GGA-PBEsol predicts that CuTe (F-43m, No. 216) (compare: structure) has a V$_{PBEsol}$ of 24.22 Å^3/atom and an E$_{f}$ (PBEsol) of 0.021 eV per atom. Experiment gives CuTe (Pmmn) a volume of 22.45 Å³/atom (diffraction) and a formation enthalpy of -6 kcal/mol (298 K). GGA-PBEsol gives AcCl3 (P63/m) (compare: elements) a V$_{PBEsol}$ of 28.13 Å^3/atom and an E$_{f}$ (PBEsol) of -2.584 eV per atom. Measurements on AcCl3 (P63/m) find a volume of 28.74 Å³/atom (diffraction). GGA-PBEsol predicts that BiIn$_{3}$Li (P4mm, No. 99) (compare: mixture) has a V$_{PBEsol}$ of 24.57 Å^3/atom and an E$_{f}$ (PBEsol) of -0.158 eV per atom. GGA-PBEsol gives BF$_{4}$Li (I4$_{1}$/amd, No. 141) (compare: structure) a V$_{PBEsol}$ of 9.89 Å^3/atom and an E$_{f}$ (PBEsol) of -2.944 eV per atom. When BF4Li (P3121) is measured, the volume is 12.67 Å³/atom (200 K, diffraction). When BF4Li (orthorhombic) is measured, the formation enthalpy is -1876 kJ/mol (298.15 K). GGA-PBEsol gives Na$_{3}$TaTe$_{4}$ (I-43m, No. 217) (compare: mixture) a V$_{PBEsol}$ of 30.77 Å^3/atom and an E$_{f}$ (PBEsol) of -0.559 eV per atom. GGA-PBEsol predicts that Fe2B3 (P63/mmc) (compare: mixture) has a V$_{PBEsol}$ of 7.66 Å^3/atom and an E$_{f}$ (PBEsol) of -0.310 eV per atom. GGA-PBEsol predicts that Y6B7F6 (Amm2) (compare: mixture) has a V$_{PBEsol}$ of 13.13 Å^3/atom and an E$_{f}$ (PBEsol) of -2.017 eV per atom. GGA-PBEsol predicts that Cu$_{2}$Pd$_{2}$SnZn$_{3}$ (R-3m, No. 166) (compare: mixture) has a V$_{PBEsol}$ of 14.19 Å^3/atom and an E$_{f}$ (PBEsol) of -0.280 eV per atom.